First-principles data

Experimentally, BiSBr (Pnma) has a = 8.155, b = 4.064, c = 9.86 Å (powder X-ray diffraction, on the paper's own axes). According to B3LYP, demicheleite-(Br) (BiSBr) (space group Pnma) (remark: it relaxed far from the starting structure) has a lattice constant a of 8.558 Å, a lattice constant b of 4.151 Å and a lattice constant c of 12.588 Å.